- orthorhombic WNiAl (Cmmm): GGA-PBEsol V/N 13.4 A^3/atom
- FeMn2S4 (C2/m): SevenNet-l3i5 (machine-learned potential) V/N 13.2 A^3/atom
- monoclinic Mn6Fe3Co2Ni (Cm), Cm atomic arrangement with 33% mixed pairs: MEAM (force field) V/N 11.8 A^3/atom
- chalcopyrite CuInS2 (I-42d), pressure: 4.5 GPa: r²SCAN V/N 20.1 A^3/atom; vs measured: CuInS2 (I-42d) at ambient pressure: volume 21.22 Å³/atom (diffraction)
- orthorhombic Mn2C (Pnnm): r²SCAN (remark: doubtful) V/N 10.6 A^3/atom
- SnO2 (Fd-3m), -1.2% uniaxial strain along [110]: HSE V/N 14.7 A^3/atom; vs measured: unstrained SnO2 (P42/mnm): volume 11.91 Å³/atom (diffraction)
- MoNi3 (R-3m): EAM (force field) V/N 12.4 A^3/atom; vs measured: MoNi3 (Pmmn): volume 11.90 Å³/atom (diffraction)
- hexagonal Fe2Co7 (P-62m): PET-OMat-S (machine-learned potential) V/N 11.0 A^3/atom
- tetragonal NiPt5 (P4/mmm): BEEF-vdW (remark: doubtful) V/N 15.2 A^3/atom
- orthorhombic Cs2ZnSi (Cmcm), (001) biaxial strain, ε = -2%: BEEF-vdW V/N 39.6 A^3/atom
- monoclinic NbVTi4Si2C8 (Pm): r²SCAN V/N 12.3 A^3/atom
- tetragonal Ti2WGe2 (P4/mbm): PET-OMat-S (machine-learned potential) V/N 15.7 A^3/atom
- cubic CuGe (P213): r²SCAN V/N 14.8 A^3/atom
- Cr3As2O8 (P-1): r²SCAN (remark: not the ground state) V/N 12.8 A^3/atom
- orthorhombic Ag4InGa (Cmcm): PET-OMAD-S (machine-learned potential) V/N 17.5 A^3/atom
- PtCu6 (Fmmm): GGA-PBEsol V/N 12.2 A^3/atom
- tetragonal FePdMg2N (P4/mmm): GGA-PBEsol V/N 13.0 A^3/atom
- trigonal Hf2CN4 (P-3m1), (0001) biaxial strain, ε = +3%: LDA V/N 12.3 A^3/atom
- C6H8N2O2 (P21/c): HSE06+D3 V/N 8.6 A^3/atom; vs measured: volume 9.31 Å³/atom (293 K, diffraction)
- cubic LaC2 (Fm-3m): r²SCAN V/N 17.9 A^3/atom; vs measured: LaC2 (I4/mmm): volume 16.95 Å³/atom (diffraction)
- Li2GeF6 (R3): HSE V/N 10.9 A^3/atom; vs measured: Li2GeF6 (P321): volume 10.48 Å³/atom (diffraction)
- monoclinic SnGeSi6 (C2), C2 ordered phase: PET-OMat-S (machine-learned potential) V/N 22.4 A^3/atom
- FeMoSe4 (P2/c): GGA-PBEsol V/N 17.8 A^3/atom
- monoclinic In5GaN5As (Cm), (001) biaxial strain, ε = +2%: PET-MAD-S 1.6 (machine-learned potential) V/N 16.8 A^3/atom